compound, space group, case, functional, result, observed
RbTiBr3, P63/mmc, -, r2SCAN+rVV10, V/N 29.9 Å³ per atom, -
K2Pd3F12, P-1, -, r2SCAN meta-GGA, ρ 4.28 g cm⁻³; cohesive energy 3.30 eV/atom, -
NiAuF6, R-3, -, HSE06 hybrid DFT, magnetic moment per atom 0.12 μB per atom, -
Li2BaPbF6, I4mm, -, DFT (PBEsol), V/N 12.3 Å³ per atom, -
Pd4BiSb12, P1, -, r2SCAN meta-GGA, V/N 25.6 Å³ per atom, -
K3NaPd2As4, Pmmn, -, HSE06 hybrid DFT, calculated direct band gap 1.57 eV, -
CeCu2In, Fm-3m, -, DFT (PBE), "maximum local moment m_max 0.46 Bohr magnetons; magnetization 0.08 T; magnitude of the spin polarization at the Fermi level 50 %; lowest energy among non-FM spin configurations, referenced to FM 6 meV per magnetic atom", "ordered moment = 0.4 μB (single crystal, for Ce, neutron scattering)"
CuF6, R-3, -, r2SCAN meta-GGA, E_form -0.66 eV/atom, -
lutetia (Lu2O3), Pnma, without spin polarization, HSE06 hybrid DFT, E_form -3.56 eV/atom, "Lu2O3 (cubic, Ia-3): formation enthalpy = -1878.2 kJ/mol, or -3.8932 eV/atom (298 K)"
Na3VO4, P63mc, start: r²SCAN, G0W0@r2SCAN, minimum over k of E_c(k) − E_v(k) in r2SCAN-based G0W0 6.71 eV; minimum direct gap minus fundamental gap from G0W0 on top of r2SCAN 0.00 eV, -
PrBi6Te, Pm, -, r2SCAN meta-GGA, ρ 9.17 g cm⁻³; N(E_F) 0.109 per eV per atom, -
La4ZrSb5, I4/m, -, r2SCAN meta-GGA, ρ 6.35 g cm⁻³; energy relative to competing phases 63 meV per atom; cohesive energy 4.74 eV/atom; N(E_F) 0.29 per eV per atom, -
Ca2NiH6, Fm-3m, -, r2SCAN meta-GGA, E_form -0.52 eV/atom, -
K6Co4O11, C2/m, -, r2SCAN+U, ρ 2.90 g cm⁻³; energy relative to competing phases 73 meV per atom, -
Sc2MoB6, R-3m, -, DFT (PBE), ρ 4.96 g cm⁻³; energy relative to competing phases -134 meV per atom; cohesive energy 6.63 eV/atom; N(E_F) 0.08 per eV per atom, -
Ni2Mn3Ti3O12, R3, -, r2SCAN+U, E_form -2.44 eV/atom, -